Task: estimate the DFT-LDA result for a freestanding sheet of S3Zr [No. 11] (2-layer slab).
Answer: EA 5.2 eV

Task: estimate the DFT-LDA result for the Al5As2P3 (100) surface [No. 5] (8.8-Å-thick slab) (remark: doubtful: it includes the strain energy of another functional's geometry).
Answer: γ_surf 1.5 J/m²

Task: estimate the HISS result for the Ca3Pd2 (101) surface [No. 127] (14.5-Å-thick slab).
Answer: near-Fermi-level density of states (DOS, window half-width ≈ 0.2 eV) 0.449 states/eV per atom

Task: estimate the PET-MAD-S 1.6 (machine-learned potential) result for Ir2LaSi2 [No. 129].
Answer: cell volume per atom 18 Å³/atom
In the lab, Ir2LaSi2 (I4/mmm) shows a volume of 17.18 Å³/atom (diffraction).

Task: estimate the PET-MAD-S 1.6 (machine-learned potential) result for S2ScSe3SiY5 [No. 8].
Answer: cell volume per atom 23 Å³/atom

Q: What does r2SCAN meta-GGA give for F6PdSr [No. 166]?
A: The cell volume per atom is 13 Å³/atom.

Task: estimate the r2SCAN meta-GGA result for a Pd_{Ru} center in RuSn2 [No. 140] (1 out of 8).
Answer: a 6.410 Å, c-axis lattice parameter 5.755 Å, doped-site bond distance d_avg, averaged over the 10 nearest neighbours 2.852 Å and lattice volume change on a per-atom basis 0.650 %

Task: estimate the r2SCAN meta-GGA result for a Cd_{Nb} center in α-NbPd3 (dopant: Cd, 11.1%).
Answer: a 3.917 Å, c-axis lattice parameter 8.000 Å, doped-site bond distance d_avg, averaged over the 12 nearest neighbours 2.840 Å and lattice volume change on a per-atom basis 0.481 %

Q: What does r2SCAN meta-GGA give for IrRh2Ni2Al5 [P4/mmm]?
A: The ΔH_f is -0.9 eV atom⁻¹.

Q: What does rSCAN give for the (010) surface of SrAuSbTe3 [P21/m] (11.0 Å film)?
A: The IP is 4.8 eV.

Q: What does optB88-vdW give for AlPt4Sc2Si [No. 38] (remark: doubtful: it includes the strain energy of another functional's geometry)?
A: The ΔH_f is -1.1 eV atom⁻¹.

Task: estimate the HSE06 hybrid DFT result for a v_{Au}^{0} center in AuCl6CuRb2 [No. 139] (40 atoms per supercell) (remark: doubtful).
Answer: calculated highest occupied to lowest unoccupied eigenvalue gap 0.000 eV